At the PET-OMat-S (machine-learned potential) level, C3HfTaV (P-3m1) (+0.8% uniaxial strain along [0001]) shows a volume of 10.9 Å³ per atom.
According to PBE, TiNbGe2Si2 (F222) (-1% uniaxial strain along [010]) has a volume of 15.3 Å³ per atom.
At the r²SCAN level, bcc Ta shows a volume of 18.2 Å³ per atom. In the lab, Ta (Im-3m) shows a volume of 18.01 Å³/atom (diffraction).
According to PBEsol, GeSi3 (R3m) (+2.4% biaxial strain in the (0001) plane) has a volume of 21.6 Å³ per atom.
At the SevenNet-0+D3(BJ) (machine-learned potential) level, HfO8Ti2Zr (C2/m) (-1% biaxial strain in the (100) plane) shows a volume of 11.6 Å³ per atom.
At the r²SCAN level, BInSb2 (P-4m2) shows a volume of 26.0 Å³ per atom.
According to PET-MAD-S 1.6 (machine-learned potential), Al2As7B3Ga2 (I-4m2) has a volume of 18.7 Å³ per atom.
According to SevenNet-l3i5 (machine-learned potential), AlBGaN3 (P3m1) has a volume of 9.5 Å³ per atom.
According to PBEsol, AuBr2ClNa2 (P3m1) has a volume of 23.9 Å³ per atom.
At the PET-OMat-S (machine-learned potential) level, Co4NbTa (F-43m) shows a volume of 12.6 Å³ per atom.
At the MACE-MPA-0 (machine-learned potential) level, ClCsI2Sn (P4/mmm) (at 2 GPa) shows a volume of 40.7 Å³ per atom.
At the LDA level, Zr3In2Ga3 (P-6m2) shows a volume of 19.5 Å³ per atom.
According to PBE, CoHoSn (Pnma) has a volume of 20.2 Å³ per atom.
At the PBE level, Cd3S2Te (P3m1) shows a volume of 29.0 Å³ per atom.
At the PBEsol level, TaNbO5 (C2/m) (at 4 GPa) shows a volume of 13.5 Å³ per atom.
At the PET-OMat-S (machine-learned potential) level, Ni2PdPt (Pmmm) shows a volume of 13.3 Å³ per atom.
According to PET-OMat-S (machine-learned potential), ScMoGa2 (Pmm2) (+1% biaxial strain in the (001) plane) has a volume of 17.6 Å³ per atom.
At the PBE+U level, Ba3O9TiV2 (P-3m1) shows a volume of 13.4 Å³ per atom.
According to r²SCAN, Ba2IrO6Ta (P4/mmm) has a volume of 13.6 Å³ per atom.
According to PET-OMat-S (machine-learned potential), Ga5AlP4As2 (Cm) has a volume of 21.8 Å³ per atom.
According to PBE+D3(BJ), InGa3TeSe3 (P3m1) (+3% uniaxial strain along [11-20]) has a volume of 27.4 Å³ per atom.
According to MACE-MPA-0+D3(BJ) (machine-learned potential), Hf3S3Se7Zr2 (P3m1) (+1.5% biaxial strain in the (0001) plane) has a volume of 24.1 Å³ per atom.
According to r²SCAN, Zn2AsBr (R3m) (+2.25% uniaxial strain along [11-20]) has a volume of 25.8 Å³ per atom.
According to MACE-MPA-0 (machine-learned potential), HfMo2N6W3 (P-3m1) has a volume of 10.3 Å³ per atom.